DFT results

compound & space group & system & theory & remark & valence band maximum below the vacuum level [eV] & observed \\
\hline
SrSiAs2 & - & slab cut parallel to the (110) plane, about 10 Å thick (on the ordered crystal's own axes), with Bi for the outermost As & DFT (r2SCAN) & - & 4.53 & - \\
RbZnI3 & #12 & (001) slab, 17.5 Å film & DFT-PBEsol & - & 5.75 & - \\
GaAl3P2As2 & #156 & (11-20) slab, 3.9 Å film & hybrid DFT (HSE06) & - & 6.25 & - \\
potassium monouranate & #139 & (001) slab, 13.2 Å film & PBEsol+SOC & - & 3.41 & - \\
Al4PAs2Sb & #121 & (100) slab, 11.5 Å film & hybrid DFT (HSE06) & - & 5.32 & - \\
ScSb3Se4Te2 & #6 & freestanding sheet, 1 layer & r2SCAN+D3(BJ) & doubtful & 4.78 & - \\
cadmium(II) selenide & #59 & (100) slab, 6.5 Å film & DFT-PBEsol & - & 5.78 & CdSe (P63mc): ionisation energy 6.6 eV (photoemission threshold) \\
Rb2MgCl2I2 & I4/mmm & (100) surface, 12.7 Å film & DFT-PBEsol & - & 5.39 & - \\
CuGeP2 & - & (110) film, about 8 Å thick (on the ordered crystal's own axes), with As for the outermost P & HISS & - & 5.30 & - \\
ordered In0.75Ga0.25Se & #8 & freestanding sheet, 1 layer & HISS+SOC & doubtful & 6.63 & - \\
BaZnCl4 & #60 & (001) slab, 6.8 Å film & r2SCAN+D4 & - & 8.12 & - \\
NaAg2Cl3 & #139 & (100) slab, 3.9 Å film & AM05 & - & 5.62 & - \\